Calculated properties

Ca3La5N7 (calcium lanthanum nitride) (space group R3m, no. 160)
functional: r²SCAN
volume per atom: 19 Å³ per atom

intermetallic Ti12Co14Al33 (space group P4/mmm, no. 123)
functional: r²SCAN
volume per atom: 14 Å³ per atom

Rb2MgO2 (rubidium magnesium oxide) (space group I-42d, no. 122)
functional: HSE06
volume per atom: 18 Å³ per atom

GeAs2 (germanium diarsenide) (space group Pbam, no. 55)
functional: r²SCAN
volume per atom: 25 Å³ per atom

intermetallic CoRh2Zn (space group Fm-3m, no. 225)
functional: OFR2
volume per atom: 13 Å³ per atom

TiO2 (titanium(IV) oxide) (space group Pmmm, no. 47)
functional: r²SCAN
volume per atom: 11 Å³ per atom
experiment: TiO2 (P42/mnm): volume 10.41 Å³/atom (diffraction)

ScZrN2 (scandium zirconium nitride) (space group Cmmm, no. 65)
functional: GGA-PBEsol
volume per atom: 11 Å³ per atom

La3GeTe2 (space group C2/m, no. 12)
functional: r2SCAN+rVV10
volume per atom: 33 Å³ per atom

ordered TiGe0.5Si1.5 (space group Pmma, no. 51)
functional: GGA-PBEsol
volume per atom: 14 Å³ per atom

CaBi6S9 (calcium bismuth sulfide) (space group P-31m, no. 162)
functional: r2SCAN+rVV10
volume per atom: 27 Å³ per atom

AlZnTl2LiS4 (space group C222, no. 21)
functional: r²SCAN
volume per atom: 22 Å³ per atom

CaHf2N2 (calcium hafnium nitride) (space group R-3m, no. 166)
functional: r²SCAN
volume per atom: 15 Å³ per atom

Cu2Ba3Li4Ge2SiS12 (space group C2, no. 5)
functional: r²SCAN
volume per atom: 22 Å³ per atom

MnCo6Ni6B (manganese cobalt nickel boride) (space group R-3, no. 148)
functional: r²SCAN
volume per atom: 11 Å³ per atom

BiCu15MgZn8Ge7S32 (space group P-4)
functional: r2SCANh
volume per atom: 19 Å³ per atom

Al2PbSe2S2 (space group Cccm, no. 66)
functional: HSEsol
volume per atom: 24 Å³ per atom